## Li2NiCoO4 [P-1]
r2SCAN results
ΔE_f: -1.58 eV per atom

## MoMn2FeB4 [Pm]
r2SCAN results
max. atomic moment: 2.62 Bohr magnetons
magnetization: 1.18 T
abs(P(E_F)): 16 %
magnetic energy difference ΔE = E_other − E_FM (lowest-energy other order): 51.7 meV per magnetic atom

## Mn5O4 [C222]
r2SCAN results
computed E_gap: 1.19 eV

## NaBeP [P-6m2]
LAK results
mean atomic volume: 17.2 Å3/atom

## TcO(SO4) [C2/c]
r2SCAN results
max. atomic moment: 1.59 Bohr magnetons
magnetization: 0.40 T

## CsCoO2 [Pna2_1], double counting: following, kelvin: 600
PBEsol+DMFT at 600 K results
magnetic-ion PDOS normalized to the total DOS at the poorer DMFT gap edge (0 when the gap is absent or determined by a wide band): 78 %

## V5Mn2Sn [I4/mmm]
r2SCAN results
max. atomic moment: 3.25 Bohr magnetons
magnetization: 0.05 T
abs(P(E_F)): 27 %

## NaCaSbO4 [P2/m]
r2SCAN results
density ρ: 4.65 g/cm^3
energy above the lowest-energy combination of other phases: 14 meV/atom
cohesive energy E_c: 4.67 eV per atom

## Cs2SrI2Cl2 [I4/mmm]
r2SCAN results
ε_elec from r2SCAN: 2.78

## spinel MnIn2O4
PBE results
ΔE_f: -1.48 eV per atom

## La5CuCd4 [P4/mmm]
r2SCAN results
density ρ: 6.91 g/cm^3
energy above the lowest-energy combination of other phases: 16 meV/atom
cohesive energy E_c: 3.10 eV per atom
electronic DOS g(E_F): 0.90 per eV per atom

## Ho2(BF4)3F3 [C2]
HSE06 results
mean atomic volume: 14.3 Å3/atom

## iodine (I) [Cmcm]
rev-vdW-DF2 results
magnetic moment: 0.00 Bohr magnetons per atom

## MgZnSi2O6 [C2/c]
PBE results
mean atomic volume: 11.4 Å3/atom

## GdRhPdSn [F-43m]
PBE results
shear modulus G: 22.7 GPa
elastic modulus: 64 GPa

## K2Cr3F9 [Cm]
r2SCAN+U results
magnetic moment: 0.79 Bohr magnetons per atom

## ScZrNi [P4/mbm]
PBE results
ΔE_f: -0.30 eV per atom

## Cs2Rb2OCl2 [I4/mmm]
HSE06 results
computed E_gap: 2.08 eV

## iron oxyfluoride (FeOF) [Pmn2_1]
HSE06 results
magnetic moment: 0.00 Bohr magnetons per atom

## bismuth chloride (BiCl3) [P6_3]
r2SCAN+rVV10 results
magnetic moment: 0.00 Bohr magnetons per atom

## sodium fluoride (NaF) [R3m]
HSE06 results
computed E_g^dir: 8.33 eV
density ρ: 2.79 g/cm^3
energy above the lowest-energy combination of other phases: 27 meV/atom
experiment: NaF (Fm-3m): band gap 11.5 eV; NaF (NaCl structure, Fm-3m): density 2.802 g/cm³

## zircon-type ZrSiO4
diffusion Monte Carlo on cohesion (with LDA's fixed nodes) results
cohesive energy E_coh from diffusion quantum Monte Carlo: 7.15 eV per atom

## Cr2Ru2C [P-3m1], no spin
r2SCAN results
bulk elastic modulus: 306 GPa

## vanadyl molybdate (VMoO5) [P4/n]
a learned potential, on a structure that the potential relaxed and DFT didn't results
MLIP-relaxed volume (no DFT relaxation): 12.96 Å3/atom
MLIP formation energy (MLIP-relaxed structure, no DFT relaxation): -2.165 eV per atom
ML-potential decomposition energy (negative if stable, structure relaxed by the potential and not by DFT): 30 meV/atom

## GdFe2Ge2 [I4/mmm], double counting: fixed, kelvin: 600
PBEsol+DMFT at 600 K with a fixed double counting, paramagnetic results
band gap of the paramagnetic state from DMFT: 0.0 eV
mass renormalisation factor within DMFT: 3.4
Sommerfeld coefficient γ per formula unit from DMFT: 54.2 mJ/(mol K²)
largest PM-state long-lived site magnetic moment along one axis calculated with DMFT: 1.6 Bohr magnetons
maximum root-mean-square z component of the instantaneous local moment in DMFT: 2.25 Bohr magnetons

## KCuF4 [C2/m]
r2SCAN results
ΔE_f: -2.14 eV per atom

## zinc manganite (ZnMn2O4) [Imma]
PBE results
magnetic moment: 0.29 Bohr magnetons per atom

## ThPtC6 [P-3m1]
r2SCAN results
magnetic moment: 0.00 Bohr magnetons per atom

## Zn3In2S6 [P3m1]
PBE results
mean atomic volume: 22.2 Å3/atom
experiment: volume 22.29 Å³/atom (diffraction)

## KSc(CO3)2 [R-3]
r2SCAN results
ΔE_f: -2.27 eV per atom

## Tl5Te2Cl [I4/mcm]
r2SCAN+rVV10 results
magnetic moment: 0.00 Bohr magnetons per atom

## SrCd2 [P6/mmm]
r2SCAN results
density ρ: 5.83 g/cm^3
energy above the lowest-energy combination of other phases: 20 meV/atom
cohesive energy E_c: 1.67 eV per atom
electronic DOS g(E_F): 0.70 per eV per atom